First-principles data

Mn$_3$Nb$_2$Ti [P4/mmm, #123] | hybrid DFT (HSE06) | density of states within about 0.2 eV of the Fermi level: 0.257 states/eV per atom | largest spin moment on one atom: 0.104 μB
InGa3P3Bi [R3m] | MACE-MPA-0 (machine-learned potential) (remark: doubtful: the cell is unstable against strain in DFT) | bulk modulus: 54 GPa
MgZnO2 [R3m], -1.5% biaxial strain in the (0001) plane, other dimensions held | DFT-PBEsol | energy relative to the unstrained cell: 6.307 meV/atom | mean in-plane stress, positive in tension: -4.997 GPa
In$_3$N$_2$PY$_6$ [C2/m, #12] | PET-OMat-S (machine-learned potential) | shear modulus (Hill average): 43.92 GPa | Young's modulus (Hill average): 109.1 GPa | Poisson's ratio (Hill average): 0.242 | longitudinal speed of sound in a polycrystal: 4.777 km/s | transverse speed of sound in a polycrystal: 2.787 km/s | elastic Debye temperature: 323.9 K
LaNbO$_6$SrZn [P1, #1] | hybrid DFT (HSE06) (remark: doubtful) | calculated band gap: 5.0 eV
NiYZn$_4$ [P-6m2, #187] | hybrid DFT (HSE06) | density of states within about 0.2 eV of the Fermi level: 0.377 states/eV per atom
NiSbTe [Pmn21] | hybrid DFT (HSE06) | volume: 22 Å³ per atom
LaO$_6$SbSr$_2$ [C2/m, #12] | DFT (r2SCAN) | volume: 15 Å³ per atom
Al$_3$Hf$_2$W [R-3m, #166] | HISS | volume: 17 Å³ per atom
Cl$_3$CuF$_3$LiSr [P1, #1] | SevenNet-0 (machine-learned potential) (remark: not the ground state) | shear modulus (Hill average): 10.75 GPa | Young's modulus (Hill average): 29.14 GPa | highest zone-centre vibration of the computed cell: 352.6 cm⁻¹ | Poisson's ratio (Hill average): 0.355 | longitudinal speed of sound in a polycrystal: 3.782 km/s | transverse speed of sound in a polycrystal: 1.791 km/s
NbNi3 [Pm-3m] | DFT-PBEsol | volume: 12 Å³ per atom [observed: NbNi3 (Pmmn): volume = 12.32 Å³/atom (diffraction)]
WTiMoS6 [P3m1] | HSE06+D3(BJ) | density of states within about 0.2 eV of the Fermi level: 0.113 states/eV per atom
B2 TiCu [Pm-3m] | DFT-PBEsol | calculated band gap: 0.0 eV
Ta2Nb2VN5 [P3m1] | DFT-PBEsol | lowest optical phonon at the zone centre (negative if imaginary): 93.18 cm⁻¹
PdV$_5$ [Cmmm, #65], at 3 GPa | WC | density of states within about 0.2 eV of the Fermi level: 0.904 states/eV per atom
RaS$_2$ [C2/c, #15] | DFT (r2SCAN) | lattice constant a: 9.540 Å | lattice constant b: 4.897 Å | lattice constant c: 9.385 Å | density: 4.993 g/cm³ | mean distance to the nearest neighbour: 2.499 Å | β of the conventional cell: 118.3 °